Crystal; Space group; System; Functional; Remark; Result; experiment
wurtzite zinc sulphide; #186; -; PBE0@PBE; -; calculated band-gap energy 4.12 eV; band gap = 3.91 eV (2H, 2 K, gap at Gamma)
ordered Mg₀.₂₅Cd₀.₇₅S; #38; uniaxial strain ∥ [001]: -1.5%; DFT (LDA); -; mean atomic volume 23.3 Å³/atom; -
SnC₂O₆; #5; -; HSE06@PBE; -; calculated direct band gap 5.196 eV; -
L11 CuNi; -; -; DFT-PBEsol; -; "density of states at the Fermi level 0.784 states/eV per atom; mean Fermi speed 3.875 10⁵ m/s"; -
CaHgC2O6; R-3; -; DFT-PBEsol; -; Debye temperature Θ_D from the average sound velocity 304.3 K; -
antifluorite magnesium germanide; #225; -; hybrid DFT (HSE06); -; calculated direct band gap 1.824 eV; smallest direct gap = 1.64 eV
distrontium cuprate (Sr₂CuO₃); #71; (001) plane strained biaxially by +0.5%; DFT-PBEsol; -; "D(E) averaged from about 0.2 eV below to about 0.2 eV above E_F 0.116 states/eV per atom; strain energy 0.322 meV/atom; average of the two in-plane principal stresses (tension taken as positive) 0.923 GPa"; -
HfWS₂Te₂; #187; -; DFT (r2SCAN); -; D(E) averaged from about 0.2 eV below to about 0.2 eV above E_F 0.317 states/eV per atom; -
InAlN2; P3m1; -; DFT-PBE; -; calculated band-gap energy 0.89 eV; Al0.5In0.5N (alloy, wurtzite, P63mc): optical gap = 2.56 eV (film, sputtered on sapphire, degenerate n-type 10^20-10^21 cm-3, Burstein-Moss shifted)
lithia (Li₂O); #225; (111) plane strained biaxially by -1%; WC; -; calculated band-gap energy 4.91 eV; unstrained Li2O (Fm-3m): band gap = 8.0 eV
In2GaP2Bi; P3m1; -; DFT (r2SCAN); -; mean atomic volume 27.6 Å³/atom; -
PbSnTeSe; #1; -; DFT (r2SCAN); -; calculated direct band gap 0.158 eV; -
GeSi₅C₆; #156; -; SCAN; doubtful: it includes the strain energy of another functional's geometry; formation energy from the elements -0.20 eV atom⁻¹; -
GaInO₃; #140; under 3 GPa; mBJ; -; calculated direct band gap 2.105 eV; GaInO3 (β-Ga2O3 type, C2/m) at ambient pressure: band gap = 3.3 eV (approximate)
Fe2PtPd; Cmmm; at 8 GPa; DFT-PBEsol; -; net magnetic moment μ 1.58 Bohr magnetons per atom; -
Ag₃Ni; #123; -; DFT (r2SCAN); doubtful: it includes the strain energy of another functional's geometry; formation energy from the elements 0.17 eV atom⁻¹; -
Ga₂PdSi₂; #164; -; PET-OMAD-S (machine-learned potential); -; bulk modulus K 77 GPa; -
Al₂CuAg; #160; -; PET-OMat-S (machine-learned potential); -; "second-order elastic constant C44 49.12 GPa; Poisson's ratio (Voigt–Reuss–Hill average) 0.308; longitudinal sound velocity v_l (polycrystalline) 5.165 km/s; transverse elastic wave velocity in the polycrystal 2.720 km/s; Debye temperature Θ_D from the average sound velocity 363.1 K"; -
Ru₆ZrSrSi₄; #191; -; DFT-PBEsol; -; mean atomic volume 15.7 Å³/atom; -
Ba2BiTaO6; R-3; -; DFT-PBEsol; -; m_e* 0.48 m₀; -
cesium silver antimony bromide double perovskite; -; (001) plane strained biaxially by -2%; DFT (LDA); -; mean atomic volume 31.7 Å³/atom; -
BaPb2P2; P-3m1; -; PET-OMat-S (machine-learned potential); -; formation energy from the elements -0.49 eV atom⁻¹; -
delafossite-type copper tantalum nitride; -; (101̄0) plane strained biaxially by -0.8%; DFT-PBE; doubtful; m_e* 0.39 m₀; -
AlGaInP₃; #21; -; DFT (LDA); doubtful: it includes the strain energy of another functional's geometry; formation energy from the elements -0.39 eV atom⁻¹; -